{"formula": "monoclinic platinum palladium silicide (Pt₃PdSi₄)", "sg": "Pm", "xc": "DFT-PBE", "density of states within about 0.2 eV of the Fermi energy [states/eV per atom]": 0.244}
{"formula": "rhombohedral aluminium sulphide", "sg": "R-3c", "case": "(0001) biaxial strain, ε = +1%", "xc": "DFT-PBE", "remark": "without LO-TO splitting", "ω_max(Γ) [cm^-1]": 387}
{"formula": "InGaAlAs3", "sg": "Imm2", "xc": "DFT-PBE", "volume [Å3/atom]": 26}
{"formula": "tin zirconium sulfide (SnZr₂S₆)", "case": "sheet", "xc": "WC", "valence band maximum below the vacuum level [eV]": 6.6}
{"formula": "hexagonal tantalum tin telluride (TaSnTe₄)", "sg": "P-6m2", "xc": "rev-vdW-DF2", "heat of formation [eV per atom]": -0.1}
{"formula": "magnesium monoxide", "xc": "SevenNet-0 (machine-learned potential)", "θD from the mean sound velocity [K]": 778.9, "expt.": "Debye temperature = 940 K (from elastic constants, low-temperature limit)"}
{"formula": "C16 Zr₂Ni", "sg": "I4/mcm", "xc": "DFT-r2SCAN", "heat of formation [eV per atom]": -0.3, "expt.": "formation enthalpy = -93.5 kJ/mol (by direct synthesis calorimetry)"}
{"formula": "CoCu", "sg": "P-6m2", "xc": "SevenNet-0 (machine-learned potential)", "C44 [GPa]": 37.55, "VRH Poisson's ratio": 0.349, "aggregate compressional wave velocity VP [km s⁻¹]": 4.828, "polycrystalline transverse sound velocity [km s⁻¹]": 2.326, "θD from the mean sound velocity [K]": 345.5}
{"formula": "orthorhombic indium gallium aluminum phosphide (InGaAlP₃)", "sg": "Imm2", "xc": "MS2", "remark": "doubtful", "me* [m_e]": 0.37}
{"formula": "monoclinic nickel palladium silicide (Ni₃PdSi₄)", "sg": "Pm", "case": "[010] axis strained uniaxially by +2.4%", "xc": "MACE-MPA-0 (machine-learned potential)", "E(ε) − E(0) [meV per atom]": 1.347, "axial stress under uniaxial loading (tensile positive) [GPa]": 1.387}
{"formula": "tetragonal ordered In₀.₅Al₀.₅Sb", "sg": "P-4m2", "case": "(001) biaxial strain, ε = +1%", "xc": "PET-OMat-S (machine-learned potential)", "volume [Å3/atom]": 34}
{"formula": "HgZn3Te4", "sg": "Cm", "xc": "DFT-PBEsol", "density [g cm⁻³]": 6.421, "mean nearest-neighbour distance [Å]": 2.646, "unit cell dimension a [Å]": 16.17, "b [Å]": 4.344, "cell parameter along the c axis [Å]": 7.535, "∠(a, c) of the conventional cell [degrees]": 117.6}
{"formula": "orthorhombic ordered Sn₀.₂₅Si₀.₇₅", "sg": "Fmm2", "case": "[100]–[001] shear strain: +3.6%", "xc": "rSCAN", "E(ε) − E(0) [meV per atom]": 4.335, "τ_shear [GPa]": 1.559}
{"formula": "tetragonal lead mercury hydride (Pb₂HgH₆)", "sg": "I4/mmm", "xc": "LAK", "density of states within about 0.2 eV of the Fermi energy [states/eV per atom]": 0.138}
{"formula": "tetragonal ordered Ba₀.₅Ca₀.₅VO₃", "sg": "P4/mmm", "case": "at the lattice parameters of SrCaV₂O₆", "xc": "DFT-PBEsol", "density of states within about 0.2 eV of the Fermi energy [states/eV per atom]": 0.308, "electron spin polarization in an energy window around EF [%]": 7.61}
{"formula": "2H-SnS2", "sg": "P-3m1", "xc": "PBE+D3(BJ)", "volume [Å3/atom]": 23}
{"formula": "rhombohedral zinc silicon nitride", "sg": "R3m", "xc": "r2SCAN+D3(BJ)", "hole effective mass (harmonic mean over directions) [m_e]": 0.677}
{"formula": "α-zirconium", "sg": "P6₃/mmc", "case": "[11-20] axis strained uniaxially by +1%", "xc": "EAM (force field)", "remark": "without LO-TO splitting", "ω_max(Γ) [cm^-1]": 181}
{"formula": "monoclinic sodium nickel palladium arsenide (Na₄NiPdAs₄)", "sg": "C2/m", "xc": "revPBE", "remark": "doubtful: it includes the strain energy of another functional's geometry", "heat of formation [eV per atom]": -0.4}
{"formula": "chalcopyrite zinc germanium diarsenide", "case": "[001] axis strained uniaxially by +1.5%", "xc": "DFT (LDA)", "remark": "doubtful: the gap is so narrow that the bands may be crossed or inverted", "computed Eg (direct) [eV]": 0.099, "expt.": "unstrained ZnGeAs2 (chalcopyrite, I-42d): band gap = 1.15 eV (at Γ)"}
{"formula": "nickel(IV) oxide", "case": "sheet", "xc": "DFT-HSE06", "remark": "doubtful: the step to a band edge, which was taken from another method's bands, may not hold here", "computed Eg (direct) [eV]": 3.256}
{"formula": "antifluorite Li2S", "sg": "Fm-3m", "xc": "DFT-PBE", "lowest zone-center optical phonon frequency (negative if imaginary) [cm^-1]": 321.1, "⟨ε∞⟩": 3.887}
{"formula": "Mg3Cd4HgSe8", "sg": "Pm", "case": "+1% biaxial strain in the (010) plane", "xc": "revPBE+D3", "computed VBM–CBM gap [eV]": 1.1}
{"formula": "cubic iron cobalt boride (Fe₂Co₂₁B₆)", "sg": "Fm-3m", "xc": "MACE-MPA-0 (machine-learned potential)", "isotropic shear modulus μ (Hill approximation) [GPa]": 110.0, "E_Hill [GPa]": 284.0, "C11 [GPa]": 357.1, "C12 [GPa]": 161.4, "C44 [GPa]": 118.9, "VRH Poisson's ratio": 0.291}